* Rh1 Sb3 [Im-3]: OFR2 formation energy from the elements -0.4 eV/atom [measured: formation enthalpy = -140 kJ/mol, or -0.35 eV per atom (give or take 0.022, by direct synthesis calorimetry)]
* CaNb2O4 [Pbcm]: HSE06 hybrid DFT theoretical band-gap energy 2.1 eV
* Er1 O4 V1 [I4<sub>1</sub>/a], interstitial Mg (Mg<sub>i</sub>): the study of a defect (r2SCAN, against HSE06's band edges) interstitial E<sub>f</sub> at E<sub>F</sub> = E<sub>g</sub>/2 (elemental chemical potential) -2.26 eV
* K1 La1 Te2 [R-3m], atoms: as cut: G₀W₀@r2SCAN theoretical E<sub>g</sub>^QP (G₀W₀) 2.67 eV
* Cu4 Gd1 Mg1 [F-43m]: r2SCAN meta-GGA magnetization M 0.0 μB/atom
* Mn4Al11 [P-1]: r2SCAN meta-GGA V/N 14 Å³/atom [measured: volume = 14.45 Å³/atom (diffraction)]
* O1 Ti3 Zn2 [P4<sub>1</sub>32]: r2SCAN+rVV10 formation energy from the elements -1.2 eV/atom
* S1 Sc1 [P6<sub>3</sub>/mmc]: r2SCAN meta-GGA formation energy from the elements -2.1 eV/atom [measured: S1 Sc1 (NaCl type, Fm-3m): formation enthalpy = -413 kJ/mol (298 K)]